Simulation summary

[SevenNet-0+D3(BJ) (machine-learned potential)] ordered CsMg₀.₅Zn₀.₅AgS₂ (C222, orthorhombic): V/N = 26 Å³/atom
[r²SCAN] PrMo2Si2C (P4/mmm): V/N = 16 Å³/atom [lab value: volume 16.01 Å³/atom (295 K, diffraction)]
[Stillinger-Weber (force field)] ordered Hg₀.₅Cd₀.₅S (R3m, rhombohedral): V/N = 25 Å³/atom
[PET-OMat-S (machine-learned potential)] ordered W₀.₅Mo₀.₅ (Cmm2, orthorhombic), (001) biaxial strain, ε = +1%: strain energy = 4.570 meV/atom, average in-plane stress (tensile positive) = 4.456 GPa
[r²SCAN] CrMn₃Ni₂ (Amm2, orthorhombic): reflectance at 589 nm = 71.80 %, index of refraction at 589 nm = 3.919, index of refraction at 193 nm = 0.883
[HSE06] Na₂ZnMnCl₆ (R3, rhombohedral): largest local spin magnetic moment μ_spin = 4.557 μB
[PET-MAD-S 1.6 (machine-learned potential)] Sc₅BiTe₄ (Immm, orthorhombic): heat of formation = -1.2 eV/atom
[HSE06] ordered Mg₀.₂₅Hg₀.₇₅Se₀.₇₅Te₀.₂₅ (Pmm2, orthorhombic): density of states within about 0.2 eV of the Fermi energy = 0.241 states/eV per atom
[TM] Al₆Te₂Se₃S (P3m1, trigonal), (0001) biaxial strain, ε = -2%: calculated energy gap = 0.7 eV
[MS0] C₂As₂F₁₂N₂Te₄ (P2₁/c, monoclinic), at 2 GPa: electron effective mass = 1.98 m0
[PBEsol] CuInCr4Se8 (F-43m), spins parallel: V/N = 21 Å³/atom
[MACE-MPA-0 (machine-learned potential)] MnCoZn₆ (Fm3̄m, cubic) (remark: without LO-TO splitting): top zone-centre optical mode = 238 cm⁻¹